When Zn₂Mg₃O₅ in Immm is calculated with MACE-MPA-0 (machine-learned potential), the V/N is 10 Å³/atom.
When SiGe₅N₈ in Pm is calculated with r2SCAN meta-GGA, the V/N is 12 Å³/atom.
When GaInSe₂ in P6̄m2 is calculated with SevenNet-0+D3(BJ) (machine-learned potential), the V/N is 27 Å³/atom.
When CrCTe in Pmn2₁ (-1% isotropic strain within the (010) plane) is calculated with MACE-MPA-0 (machine-learned potential) (remark: doubtful: it relaxed to a cell whose proportions differ from the given one's by over 8%), the V/N is 15 Å³/atom.
We ran DFT (PBE) on Nb₂CN in C2/m (-4.5% isotropic strain within the (001) plane) and found that its V/N is 10 Å³/atom.
We ran DFT (PBE) on TaLaSn₂O₆ in C2/m and found that its V/N is 16 Å³/atom.
When In₂SmLu in Fm3̄m is calculated with r2SCAN meta-GGA (remark: not the ground state), the V/N is 27 Å³/atom.
We ran PET-OMat-S (machine-learned potential) on Mo₃Ta₂CN₄ in P3m1 and found that its V/N is 11 Å³/atom.
When rocksalt CsI is calculated with DFT (PBEsol), the V/N is 56 Å³/atom. As measured, CsI (Pm-3m) has a volume of 47.62 Å³/atom (diffraction).
When ZnW₆SiSe₆ in P6̄ (+1.5% strain applied along the [0001] axis) is calculated with DFT (PBE), the V/N is 20 Å³/atom.
We ran r2SCAN meta-GGA on face-centered cubic Ru and found that its V/N is 14 Å³/atom. In experiments on Ru (P63/mmc), the volume is 13.57 Å³/atom (diffraction).
When CuAu-ordered Ga2PAs in P-4m2 is calculated with GFN1-xTB (tight binding), the V/N is 23 Å³/atom.
We ran DFT (PBEsol) on Li₂F in P3̄m1 and found that its V/N is 12 Å³/atom.
We ran DFT (PBE) on FePt₂CuO₄ in C2/m (+3% isotropic strain within the (010) plane) and found that its V/N is 12 Å³/atom.
We ran SevenNet-0 (machine-learned potential) on Hf₄Co₄Si₇ in I4/mmm (+2% isotropic strain within the (001) plane) and found that its V/N is 14 Å³/atom.
We ran DFT (PBEsol) on TiHf₂GeO₈ in Cm (+0.5% isotropic strain within the (001) plane) and found that its V/N is 13 Å³/atom.
We ran DFT (PBEsol) on MnCrO₄ in P2₁/m (-0.8% strain applied along the [001] axis) and found that its V/N is 10 Å³/atom. When unstrained MnCrO4 (Cmcm) is measured, the volume is 12.84 Å³/atom (298 K, diffraction).
When Ni₃IrSi₈ in P4/mmm is calculated with MACE-MPA-0 (machine-learned potential), the V/N is 14 Å³/atom.
When AlCoMnNb in F4̄3m is calculated with PW91, the V/N is 13 Å³/atom.
When SnPbZrNbO6 in Imm2 (-1.5% uniaxial strain along [100]) is calculated with SevenNet-l3i5 (machine-learned potential), the V/N is 15 Å³/atom.
We ran r2SCAN+D3(BJ) on As₄S₄TeSe in Imm2 (-3% strain applied along the [100] axis) and found that its V/N is 27 Å³/atom.
When C14 Laves phase NbFe2 in P63/mmc (-1.5% biaxial strain in the (0001) plane) is calculated with MEAM (force field), the V/N is 13 Å³/atom.
When B1 RbCl is calculated with DFT (PBEsol), the V/N is 35 Å³/atom. Experimentally, it has a volume of 35.63 Å³/atom (diffraction).
We ran DFT (PBE) on ZnSn3O4 in P4mm (at 3 GPa) and found that its V/N is 17 Å³/atom.
When CdS in P6₃mc (+1% isotropic strain within the (101̄0) plane) is calculated with DFT-LDA, the V/N is 25 Å³/atom. As measured, unstrained CdS (F-43m) has a volume of 24.81 Å³/atom (diffraction).
We ran DFT (PBE) on Ta2SiGe3 in Amm2 and found that its V/N is 16 Å³/atom.
When TaNbO5 in Cm (-0.75% biaxial strain in the (001) plane) is calculated with PET-MAD-S 1.6 (machine-learned potential), the V/N is 17 Å³/atom.
When LuLi₂ in Fd3̄m is calculated with DFT (PBEsol), the V/N is 22 Å³/atom.
When Cd₂SeTe in P4/nmm (initialized as orthorhombic Pmn2_1) is calculated with rev-vdW-DF2, the V/N is 26 Å³/atom.
When La2Co3Cu3 in Pmmm (-1.2% biaxial strain in the (001) plane) is calculated with PET-OMat-S (machine-learned potential), the V/N is 16 Å³/atom.
We ran SevenNet-l3i5 (machine-learned potential) on A-type Pr2O3 in P-3m1 and found that its V/N is 16 Å³/atom. Experiment gives Pr2O3 (P321) a volume of 15.40 Å³/atom (diffraction).
When BiSi₃ in Im3̄m (-1% isotropic strain within the (001) plane) is calculated with WC, the V/N is 20 Å³/atom.